Calculated properties

crystal & space group & case & method & mean atomic volume [A^3/atom] & lab value \\
\hline
As2STe2 & R3m & - & DFT-LDA & 24 & - \\
Ca$_3$GeS & Imma & uniaxially strained by -4.5% along [010] & r2SCAN+rVV10 & 27 & - \\
ordered W$_{0.75}$Mo$_{0.25}$O$_3$ & Pmm2 & -0.75% biaxial strain parallel to (100) & GGA-PBEsol & 14 & - \\
wurtzite AlAs & P6$_3$mc & - & r²SCAN & 23 & AlAs (F-43m): volume 22.67 Å³/atom (diffraction) \\
Ta$_2$O$_5$ & Pmmn & - & GGA-PBE & 14 & Ta2O5 (Pmmm): volume 12.73 Å³/atom (diffraction) \\
SnSi$_2$Ge$_3$ & Imm2 & uniaxially strained by +1% along [001] & GGA-PBEsol & 24 & - \\
BiNa$_2$SbO$_6$ & R3 & -1% biaxial strain parallel to (0001) & r²SCAN & 13 & - \\
Ta3Mo2 & Fmmm & - & GGA-PBEsol & 17 & - \\
TaWN2 & Pmm2 & +1% biaxial strain in the (010) plane & r²SCAN & 11 & - \\
VNb$_2$TaO$_{10}$ & Pm & uniaxially strained by +2% along [010] & PET-MAD-S 1.6 (machine-learned potential) & 14 & - \\
MnP-type NiSi & Pnma & +2% biaxial strain in the (001) plane & PET-OMAD-S (machine-learned potential) & 12 & unstrained NiSi (Pnma): volume 12.09 Å³/atom (diffraction) \\
TiO$_2$ & P3$_1$21 & uniaxially strained by -1.5% along [0001] & GGA-PBE & 20 & unstrained TiO2 (P42/mnm): volume 10.41 Å³/atom (diffraction) \\
SrBa$_2$SO$_6$ & Fm$\bar{3}$m & - & GGA-PBEsol & 13 & - \\
ZnPbTe$_2$ & R3m & - & GGA-PBE & 38 & - \\
Hg$_3$Cu & Fm$\bar{3}$m & - & MACE-MPA-0 (machine-learned potential) & 21 & - \\
ordered Sn$_{0.3125}$Ge$_{0.6875}$ & P3m1 & external pressure of 3 GPa & revPBE+D3(BJ) & 25 & - \\
In4GaAlSb6 & Cm & +1% uniaxial strain along [100] & PET-OMat-S+D3(BJ) (machine-learned potential) & 33 & - \\
cubic Ag2O & Pn-3m & - & RPBE & 20 & volume 17.50 Å³/atom (diffraction) \\
InSe & I4/mcm & -3% uniaxial strain along [001] & r²SCAN & 28 & - \\
ordered AlP$_{0.25}$As$_{0.75}$ & Pmm2 & +2% biaxial strain parallel to (001) & GFN1-xTB (tight binding) & 22 & - \\
YGe$_2$SbTe$_5$ & P3m1 & uniaxially strained by +2.4% along [0001] & DFT-LDA & 29 & - \\
Hf$_2$Si$_3$C$_5$ & R3m & - & rev-vdW-DF2 & 13 & - \\
33R-SiC & - & uniaxially strained by -1% along [1$\bar{1}$00] & EDIP (force field) & 10 & unstrained SiC (P3m1): volume 10.34 Å³/atom (diffraction) \\
w-BN & P63mc & -1.5% uniaxial strain along [11-20] & MACE-MPA-0 (machine-learned potential) & 6 & unstrained BN (F-43m): volume 5.91 Å³/atom (diffraction) \\